Formula, Space group, System, Method, Result, observed
alpha-SnO, No. 129, "biaxial ε∥ = -1.6%, (001) plane", PBE+D3(BJ), lowest Γ-point phonon frequency excluding acoustic modes (imaginary reported as negative) 113.9 1/cm, -
RbW₂O₆, No. 227, "biaxial ε∥ = -0.8%, (001) plane", LDA, mean atomic volume 14.8 Å3/atom, -
GeBi2Te4, R-3m, -, LDA (VWN), calculated minimum vertical band gap 0.480 eV, band gap = 0.18 eV
Sn₃Si₇, No. 160, "biaxial ε∥ = -1.6%, (0001) plane", r2SCAN, strain energy Es 6.799 meV/atom; mean in-plane normal stress in the tension-positive convention -2.879 GPa, -
TiSiC₂, No. 156, "biaxial ε∥ = +0.75%, (0001) plane", HSE06, calculated minimum vertical band gap 1.763 eV, -
FePt₂Ni, No. 123, under uniaxial strain of +1% in the [001] direction, PBEsol, magnetization M 1.16 μB/atom, -
La₂LuNbO₇, No. 40, -, LDA, formation energy from the elements -3.72 eV/atom, -
zinc blende GaSb, -, -, HSE06, calculated band gap 0.72 eV, band gap = 0.67 eV (298 K)
W2Mo2S7Se, -, "sheet, +1% biaxial strain in its plane", HSE06, calculated minimum vertical band gap 2.087 eV, -
MgZnO₂, No. 156, -, PET-MAD-S 1.6 (machine-learned potential), shear modulus (VRH average) 45.06 GPa; modulus of elasticity (Hill average) 121.3 GPa; structural energy difference relative to the Pmn21 form -28.08 meV/atom, -
Ag₃CuS₂, No. 72, -, PBEsol, me* 0.24 m₀, -
tetragonal CsPb₂Cl₅, -, pressure: 2 GPa, PBEsol, relative volume change -9.129 %, -
ZrTa₂Mo₃C₆, No. 10, -, PET-MAD-S 1.6 (machine-learned potential), formation energy from the elements -0.37 eV/atom, -
ScBi₂FeO₆, No. 146, "biaxial ε∥ = -2%, (0001) plane", SevenNet-0 (machine-learned potential), strain energy Es 6.964 meV/atom; mean in-plane normal stress in the tension-positive convention -4.065 GPa, -
WN, No. 139, "+2.4% (001) biaxial strain, out-of-plane dimension fixed", PBE, average nearest-neighbor distance 2.122 angstrom; minimum first-shell distance around W 2.122 angstrom; longest W bond length in the first coordination shell 2.122 angstrom, -
AgAuSn₈, No. 21, -, PW91, density of states N(E) averaged over approximately EF ± 0.2 eV 0.487 states/eV per atom, -
Sn₂PbSi₅, No. 35, "biaxial ε∥ = +2%, (001) plane", LDA, density of states N(E) averaged over approximately EF ± 0.2 eV 0.057 states/eV per atom, -
In₂PSb, No. 115, -, PBE, formation energy from the elements -0.15 eV/atom, -
BN, No. 187, -, PBE0@PBE, calculated minimum vertical band gap 6.525 eV, "BN (hexagonal (layered), P63/mmc): smallest direct gap = 6.42 eV (film, 300 K, photocurrent excitation spectroscopy)"
Nb2W3C2N3, P-6m2, +1% biaxial strain in the (0001) plane, RPBE, density of states N(E) averaged over approximately EF ± 0.2 eV 0.264 states/eV per atom, -
Hg₂Cd₄Se₃Te₃, No. 156, same cell size and shape as Hg₂Zn₄Se₃Te₃, HSE06, calculated minimum vertical band gap 0.253 eV, -
shandite-type Co₃InSnS₂, -, -, HSE06, calculated band gap 0.93 eV, -
MgCdInGa₃O₈, No. 160, -, SevenNet-l3i5 (machine-learned potential), shear modulus (VRH average) 55.61 GPa; modulus of elasticity (Hill average) 148.5 GPa; C11 231.4 GPa; C12 107.0 GPa; C13 99.41 GPa; C33 276.5 GPa, -
HfGeSi4N8, R3m, -3% biaxial strain in the (10-10) plane, optB88-vdW, me* 0.38 m₀, -